formula  space group  functional  calculated largest spacing between adjacent energy levels near the Fermi level [eV]  calculated HOMO-LUMO gap [eV]  lab value
orthorhombic MgF2  Imma  HSE06@PBE  8.560  8.560  MgF2 (P42/mnm): band gap 12.4 eV (reflectance)